HSE06@PBE gives trigonal AlGa₂N₃ (P3m1, no. 156) a calculated band gap of 3.65 eV. In the lab, AlGa2N3 (alloy, P63mc) shows a band gap of 4.09 eV (film, photoluminescence peak). DFT (PBEsol) predicts that cubic NaSi (Pm3̄m, no. 221) has a density of states within about 0.2 eV of the Fermi energy of 0.402 states/eV per atom, a mean carrier speed at the Fermi energy of 11.29 10⁵ m/s and a total energy with respect to the C2/c structure of 465.9 meV/atom. optB88-vdW gives trigonal MoHfSe₄ (P3̄m1, no. 164) (under biaxial strain of +1.5% in the (0001) plane, other dimensions fixed) a density of states within about 0.4 eV of the Fermi energy of 0.190 states/eV per atom. MS2 predicts that Ag5In (Pmm2) (remark: doubtful: it includes the strain energy of another functional's geometry) has a formation enthalpy of -0.02 eV per atom.